[DFT (PBE)] BaSnZn (space group P6₃/mmc): density = 5.53 g/cm³, energy above competing phases = -22 meV/atom, cohesive energy = 2.59 eV/atom, states at Fermi level = 0.20 per eV per atom
[r2SCAN meta-GGA] Li2Pt4ZnAl (space group P4/mmm): formation energy = -0.78 eV/atom
[r2SCAN meta-GGA] TiCr2H6 (space group Immm), no spin: formation energy = -0.07 eV/atom
[r2SCAN+rVV10] Cs6PtSeI2 (space group P4mm): density = 4.73 g/cm³, cohesive energy = 2.74 eV/atom
[r2SCANh] Lu2MgTiO6 (space group Pmc21): formation energy = -3.56 eV/atom
[r2SCAN+rVV10] Cl₆Cs₂Ru (space group I4/mmm): largest atomic moment = 1.34 μB, magnetisation = 0.00 T, lead of parallel spins over the best other order = -7 meV per magnetic atom
[r2SCAN+rVV10] CsRb2KS4 (space group P3m1): formation energy = -1.11 eV/atom
[rev-vdW-DF2] IrPSe (space group Pca2₁): formation energy = -0.66 eV/atom
[r2SCAN meta-GGA] NiSiZr (space group Pnma): volume = 14.8 Å³/atom
[DFT (PBE)] InK₂LiSb₂ (space group Ibam): density = 3.74 g/cm³, cohesive energy = 2.35 eV/atom
[r2SCAN meta-GGA] BiCePt (space group P6₃mc): largest atomic moment = 1.00 μB, size of the spin polarisation at Fermi level = 0.0 %
[PBEsol+DMFT at 600 K, paramagnetic] NiGa2O4 (space group Imma): largest instantaneous local moment along one axis by DMFT = 1.91 μB, paramagnet's largest lasting local moment along one axis by DMFT = 1.9 μB, gap of the paramagnet by DMFT = 3.4 eV; vs measured: NiGa2O4 (alloy, Fd-3m): band gap = 3.8 eV (film, spectroscopic ellipsometry)
[r2SCAN+rVV10] BaHgSe2 (space group C2/m): volume = 32.8 Å³/atom; vs measured: BaHgSe2 (Pmc21): volume = 30.76 Å³/atom (153 K, diffraction)
[DFT (PBEsol)] SrNi3 (space group R-3m): net magnetic moment = 0.00 μB/atom
[r2SCAN meta-GGA] ThCr2Si2-type GdIr₂Si₂: net magnetic moment = 0.00 μB/atom
[DFT (PBE)] Pt₃Ti (space group P6₃/mmc): density = 17.09 g/cm³, energy above competing phases = 13 meV/atom, cohesive energy = 6.32 eV/atom, states at Fermi level = 0.27 per eV per atom
[r2SCAN+U] Ba2NiTaO6 (space group R-3m): calculated least direct gap = 2.04 eV
[HSE06 hybrid DFT] AsCs₂K (space group F4̄3m): calculated least direct gap = 1.81 eV
[r2SCAN+rVV10] Bi₃K₄Pb₃Se₁₀ (space group C2/m): density = 6.15 g/cm³, cohesive energy = 3.21 eV/atom, states at Fermi level = 0.49 per eV per atom
[r2SCAN meta-GGA] CeSi2 (space group Cmcm): net magnetic moment = 0.00 μB/atom
[r2SCAN meta-GGA] BeCaO₄Si (space group P1̄): net magnetic moment = 0.00 μB/atom
[r2SCAN+rVV10] ordered TaTe₀.₅Se₁.₅ (space group P3m1) (remark: the magnetic order is undecided): largest atomic moment = 0.40 μB, magnetisation = 0.13 T, size of the spin polarisation at Fermi level = 25 %, lead of parallel spins over the best other order = 1 meV per magnetic atom
[r2SCAN+U] CrCuMnO₄ (space group Imma): density = 5.40 g/cm³, states at Fermi level = 0.09 per eV per atom
[spin-polarised G0W0 from r2SCAN] ilmenite-type GeMnO₃: margin from the conduction edge up to the lowest empty d level by G0W0 from r2SCAN = 2.32 eV
[DFT (PBEsol)] RhPd2H5 (space group I-4m2): density = 8.94 g/cm³, states at Fermi level = 0.22 per eV per atom
[HSEsol] BrCl₂CsSn perovskite (space group P4/mmm): calculated band gap = 0.70 eV; vs measured: BrCl2CsSn (alloy, Pm-3m): band gap = 2.42 eV (diffuse reflectance)
[r2SCAN+rVV10] FHOSr (space group P6₃mc): volume = 12.9 Å³/atom
[r2SCAN+U] FeTiNbO6 (space group P42nm): largest atomic moment = 4.01 μB, magnetisation = 0.00 T, lead of parallel spins over the best other order = -7 meV per magnetic atom
[the learned potential PET-OMATPES, at its own relaxed structure and not DFT's] Be₃CaEuO₅ (space group P1): volume, as a learned potential alone relaxes it = 11.44 Å³ per atom, formation energy, as a learned potential alone relaxes it = -2.851 eV per atom, energy above rivals, as a learned potential alone relaxes it = 202 meV per atom
[G0W0 from r2SCAN (with r2SCAN's spin-orbit coupling added)] N₂NaTa (space group R3̄m): calculated least direct gap by G0W0 with spin-orbit coupling = 2.88 eV, calculated excess of the least direct gap over the band gap by G0W0 with spin-orbit coupling = 0.64 eV
[LDA against the same mixture] Be₄N₅Re (space group Cc), compare: mixture: energy in LDA above the mixture of its competing phases = 30 meV per atom
[r2SCAN meta-GGA] CuKSe (space group P6₃/mmc), gap: HSE06, wavelength: 808, thickness: 500: calculated Kane energy of the transition across the least direct gap = 3.65 eV